First-principles data

Cs4BaCaH8 (space group Cmmm)
functional: PBEsol ΔSCF, scaled to measurement
remark: in a strongly distorted host
est. first 4f-to-5d transition energy of Ce(III) in absorption: 1.99 eV

TiFeOs2Al2 (space group Cmmm)
functional: r2SCAN, from the Fermi surface
mean plasma energy ħω_p: 3.22 eV